Calculated properties

When SiAl2 (space group I4/mmm) is calculated with LDA, the computed band gap is 0.00 eV. We ran PBE on Mg$_{2}$AuIn (space group Pmm2) (biaxial ε$_{∥}$ = +1%, (010) plane) and found that its computed band gap is 0.00 eV. We ran HSE06 on GeBi2Te4 (space group R-3m) (-2% biaxial strain in the (0001) plane) and found that its computed band gap is 1.03 eV. As measured, unstrained GeBi2Te4 (R-3m) has a band gap of 0.18 eV. We ran HSE06@PBE on ordered Na$_{0.25}$Li$_{1.75}$O (space group P$\bar{4}$3m) ([110]–[001] shear strain: +4.5%) and found that its computed band gap is 6.01 eV. We ran PBEsol on TiO2 (space group P3221) and found that its computed band gap is 3.41 eV. As measured, TiO2 (anatase, I41/amd) has a band gap of 3.2 eV (bulk value). We ran PBE on a sheet of CoCl2 (+4% uniaxial strain along a shortest lattice vector, other dimensions held) (remark: doubtful) and found that its computed band gap is 0.44 eV. We ran HSE06@PBE on monoclinic zinc tungsten oxide and found that its computed band gap is 4.65 eV. When Mn6SnBi (space group P-6m2) (-3% biaxial strain in the (11-20) plane) is calculated with PBE, the computed band gap is 0.00 eV. When wurtzite beryllium monoxide (space group P6$_{3}$mc) (biaxial ε$_{∥}$ = +1.2%, (0001) plane) is calculated with HSE06, the computed band gap is 9.08 eV. In the lab, unstrained BeO (P63mc) shows a band gap of 10.5 eV. We ran PBE on TlCuTiN2 (space group P-4m2) and found that its computed band gap is 0.00 eV. When VNb$_{2}$TaO$_{8}$ (space group Cmm2) (biaxially strained by -1.5% in the (001) plane, cell otherwise fixed) is calculated with PBEsol, the computed band gap is 0.00 eV. When In$_{3}$GaTe$_{2}$Se$_{2}$ (space group P3m1) (biaxially strained by -3.6% in the (0001) plane, cell otherwise fixed) is calculated with PBE+D3, the computed band gap is 0.15 eV. When NaBeAs (space group P6$_{3}$/mmc) is calculated with GW (G0W0 from PBEsol), the computed band gap is 2.03 eV. When Hf$_{2}$TiS$_{6}$ (space group P$\bar{3}$m1) (biaxial ε$_{∥}$ = -0.8%, (0001) plane) is calculated with LDA, the computed band gap is 0.15 eV. When AgLaNCl (space group R3m) is calculated with LDA, the computed band gap is 1.58 eV. We ran PW91 on GeSn$_{2}$ (space group P$\bar{3}$m1) (pressure: 3 GPa) and found that its computed band gap is 0.00 eV. We ran rSCAN on GeSiO4 (space group I-4) (-3% biaxial strain in the (001) plane) and found that its computed band gap is 5.21 eV. We ran HSE06@PBE on CuAu-I Ga$_{0.5}$Al$_{0.5}$As and found that its computed band gap is 1.57 eV. We ran HSE06+D3(BJ) on copper(I) tetrathiophosphate (space group Pm) and found that its computed band gap is 0.00 eV. We ran r2SCAN on Si$_{7}$C (space group Amm2) (biaxially strained by -3.6% in the (001) plane, cell otherwise fixed) and found that its computed band gap is 0.00 eV. We ran PBE+D3(BJ) on HgPI (space group R3m) and found that its computed band gap is 0.00 eV. We ran GLLB-SC on CdZnSeTe (space group P3m1) and found that its computed band gap is 1.33 eV. When Ba2ZrTiO6 (space group P4/mmm) is calculated with r2SCAN+rVV10, the computed band gap is 2.10 eV. Experimentally, Ba2ZrTiO6 (alloy, Pm-3m) has a band gap of 3.3 eV (diffuse reflectance). We ran HSE06@PBE on ordered Ge$_{1.5}$Si$_{1.5}$N$_{4}$ (space group R3) (+1% axial strain in the [0001] direction) and found that its computed band gap is 4.22 eV.